Calculations on a neutral vacant indium site (Va_In) in spinel CdIn2O4 (28-atom cell) with BLYP yield a net spin moment of the cell of 3 μB and a largest spin moment on one atom of 0.427 μB. With rev-vdW-DF2, we obtain for a nanosheet of MoPI [P6_3mc, no. 186] (4 layers) (remark: doubtful) a work function of 3.63 eV. Calculations on the CsGaS2-mC16 (100) surface (10.7 Å film) with hybrid DFT (HSE06) yield an ionization energy of 5.71 eV. Calculations on a neutral Te vacancy (site 2 of 3) in Mo2STe3 [P3m1] (24-atom cell, from the pure elements) with PET-OMat-S (machine-learned potential) (remark: doubtful: it includes the strain energy of another functional's geometry) yield a formation energy of 2.41 eV. With DFT-PBEsol, we obtain for the γ-MoC (11-20) surface [P-6m2, no. 187] (8.8 Å film) (remark: doubtful: it includes the strain energy of another functional's geometry) a surface energy of 3.70 J/m². With optB88-vdW, we obtain for a neutral native sulfur interstitial (S_i) in W2SSe3 [Pmn2_1, no. 31] (24-atom cell, from the pure elements) (remark: doubtful: it includes the strain energy of another functional's geometry) a formation energy of 2.99 eV. Calculations on Ag2TaNbO6 [R3, no. 146] with HSE06@PBE yield a theoretical band gap of 3.71 eV. In experiments on bulk KSbS2 (C2/c), the band gap is 1.67 eV (polycrystal, 300 K, database entry flagged as not calculated). With HSE06@PBE, we obtain for the (001) surface of KSbS2 [C2/c] (14.8 Å film) a theoretical smallest direct gap of 2.115 eV. Calculations on a nanosheet of HfS2 with DFT-PBEsol yield an ionization energy of 6.41 eV. As measured, Pt (Fm-3m) has a mean surface energy of 2.28 J/m² (polycrystal). Calculations on the face-centered cubic Pt (001) surface (3.9 Å film) with CHGNet 0.3.0 (machine-learned potential) yield a surface energy of 1.31 J/m². Calculations on a lead dopant on an antimony site (Pb_Sb) in pyrite-type AuSb2 (1 in 16) with DFT-PBEsol yield a substitution energy of 0.17 eV. With PET-OMAD-S (machine-learned potential), we obtain for Ta3Nb [Fm-3m, no. 225] a formation energy of 0.00 eV per atom.